Calculations on FeB-type YNi (Pnma) with revPBE+D3 yield a formation energy from the elements of -0.40 eV atom⁻¹.
Calculations on magnetite (Fe3O4) (Fd-3m) with BEEF-vdW yield an effective isotropic shear modulus μ of 52.3 GPa, an orientation-averaged Young's modulus of 142 GPa, an effective isotropic Poisson ratio of 0.354, a C11 of 222 GPa, a C12 of 132 GPa and a C13 of 132 GPa. Experiment gives Fe3O4 (Fd-3m) a shear modulus of 60.3 GPa (magnetite, inverse spinel, single crystal, VRH average from single-crystal constants, GHz ultrasonic interferometry), a Young's modulus of 230 GPa (cubic, 293 K, polycrystal average from single-crystal data), a Poisson's ratio of 0.26 (magnetite, isotropic mean value for mineral), a C11 of 273 GPa (magnetite, single crystal, 298 K) and a C12 of 106 GPa (magnetite, single crystal, 298 K).
Calculations on Mg3Al2Si3O12 (Ia-3d) with optB86b-vdW yield an effective isotropic shear modulus μ of 88.3 GPa, an orientation-averaged Young's modulus of 225 GPa, an effective isotropic Poisson ratio of 0.273, a C11 of 285 GPa, a C12 of 105 GPa and a C13 of 105 GPa. In experiments on it, the shear modulus is 90 GPa (garnet, 298 K), the Poisson's ratio is 0.274 (295 K, Voigt-Reuss-Hill average of measured elastic constants), the C11 is 295 GPa (pyrope, garnet, single crystal, 298 K) and the C12 is 117 GPa (pyrope, garnet, single crystal, 298 K).
Calculations on dicalcium magnesium disilicate (P-421m) with revPBE+D3 yield a bulk modulus K of 90 GPa. In experiments on it, the bulk modulus is 99 GPa (powder, synchrotron X-ray diffraction below about 1.7 GPa).
Calculations on rock-salt RbH (Fm-3m) (on the r2SCAN+rVV10 structure) with RPA yield a formation energy from the elements of -0.28 eV atom⁻¹. In experiments on it, the formation enthalpy is -52 kJ/mol, or -0.269 eV/atom (298 K).
Calculations on B2 CoHf with r2SCANh yield an a of 3.188 Å. Measurements on it find a = 3.165 Å (primitive cubic, powder, mechanically alloyed).
With HSE06, we obtain for hexagonal gallium(II) sulfide an ε(0) of 6.9. In experiments on GaS (P63/mmc), the static permittivity is 8.63 (average over crystal directions).
Calculations on praseodymium calcium oxyborate (Cm) with r2SCAN yield a volume of 12.8 Å3/atom. Experiment gives it a volume of 13.05 Å³/atom (296 K, diffraction).